Crystal; Symmetry; System; Theory; Remark; Result; experiment
Fe4Al3GaGe4; I4mm; -; PBEsol; -; ΔEf -0.3 eV per atom; -
Cd2 Pb2 S3 Te1; R3m; -; HISS; -; "calculated smallest valence-to-conduction band gap at the same k-point 1.804 eV; harmonic mean of the directional hole effective masses 0.914 m_e"; -
Cr1 Cu5; Cmmm; -; MACE-MPA-0 (machine-learned potential); not the ground state; min. optical phonon freq. at Γ (imag. as negative) 137.7 cm^-1; -
Br2 Hf1 S2; P-1; -; r2SCAN+D3(BJ); -; harmonic mean of the directional hole effective masses 1.713 m_e; -
Ag1 Al2 Cu1 Te4; I-42m; -; PET-OMat-S+D3(BJ) (machine-learned potential); -; "isotropic shear modulus μ (Hill approximation) 16.81 GPa; E_Hill 45.62 GPa; elastic stiffness constant C11 66.13 GPa; elastic stiffness constant C12 48.88 GPa; elastic stiffness constant C13 45.02 GPa; elastic stiffness constant C33 69.63 GPa"; -
CuAu-ordered GaAlN2; P-4m2; +3.38% [100]/[001] shear strain; HSE06; -; "calculated smallest valence-to-conduction band gap at the same k-point 4.144 eV; E(ε) − E(0) 6.858 meV/atom; stress in shear 5.987 GPa"; -
O4 Sn1 W1; Cmmm; -; PBEsol; -; incompressibility 111 GPa; O4 Sn1 W1 (Pnna): bulk modulus = 73.6 GPa (synchrotron powder XRD in a diamond-anvil cell)
La1 O3 Y1; P-3m1; at 5 gigapascals; r2SCAN; -; volumetric strain -3.535 %; -
Au2 Ge1 O3; Cc; -; r2SCAN; -; mean distance between the Au site and its first-shell neighbors 2.248 Å; -
Ta2Sn; P63/mmc; on the lattice of Ta2Al; r2SCAN; -; min. optical phonon freq. at Γ (imag. as negative) -82.67 cm^-1; -
Al1 Mo5; Cmmm; -; EAM (force field); -; incompressibility 198 GPa; -
TaMoSe2Te2; P3m1; +0.8% biaxial strain in the (0001) plane; r2SCAN+rVV10; -; "DOS near EF (about ±0.2 eV) 0.477 states/eV per atom; E(ε) − E(0) 1.699 meV/atom; mean in-plane stress σ∥ (positive = tensile) 1.415 GPa"; -
Cd3 Se1 Te4 Zn2; R3m; -; Stillinger-Weber (force field); -; min. optical phonon freq. at Γ (imag. as negative) 29.64 cm^-1; -
H2 Sr2 Te1; I4/mmm; -; PET-MAD-S 1.6 (machine-learned potential); without LO-TO splitting; ω_max(Γ) 933 cm^-1; -
B2NP; P-4m2; -; PBEsol; -; "min. optical phonon freq. at Γ (imag. as negative) 400.6 cm^-1; κl,avg (300 K) 120.6 W/(m K); basal-plane (⊥ c) lattice thermal conductivity at T = 300 K 122.5 W/(m K); c-axis κ_lat at 300 K 116.7 W/(m K); κl,avg (300 K, no isotope scattering) 127.7 W/(m K)"; -
CsMg2GaSe4; I-42m; -; LDA; -; volume 27 Å3/atom; -
Al1 Cu1 Sc4 Te8; P-42m; -; HSE06; -; volume 36 Å3/atom; -
S1 Se1 Te4 Zr3; P3m1; biaxial ε∥ = +2%, (0001) plane; EV93; -; DOS near EF (about ±0.2 eV) 0.145 states/eV per atom; -
Li2 Sb1 Se2 Te2 Y1; P2/m; -; r2SCAN; doubtful; me* 0.32 m_e; -
TiIrRhIn; I-4m2; -; vdW-DF3-opt2; -; "DOS near EF (about ±0.2 eV) 0.312 states/eV per atom; average electron speed at the Fermi level 6.151 10⁵ m/s"; -
Al1 Hg3 La1; I4mm; -; MACE-MPA-0 (machine-learned potential); -; incompressibility 61 GPa; -
Al1 N6 Sc5; P-3m1; -; r2SCAN; -; volume 11 Å3/atom; -
Fe2 P2 Sr1; I4/mmm; -; PBEsol; -; "DOS near EF (about ±0.4 eV) 0.563 states/eV per atom; isotropic shear modulus μ (Hill approximation) 64.42 GPa; E_Hill 158.3 GPa; elastic stiffness constant C11 241.1 GPa; elastic stiffness constant C12 73.00 GPa; elastic stiffness constant C13 66.33 GPa"; -
As1 Mo2 P1; Pmc21; -; r2SCAN; -; DOS near EF (about ±0.2 eV) 0.518 states/eV per atom; -